## orthorhombic vanadium arsenide V4As3 [Cmcm], no spin
r2SCAN results
V/N: 14.7 Å3/atom
measured: V4As3 (C2/m): volume = 15.09 Å³/atom (diffraction)

## orthorhombic nickel gallium oxide Ni2Ga2O5 [P222_1]
r2SCAN+U results
V/N: 9.9 Å3/atom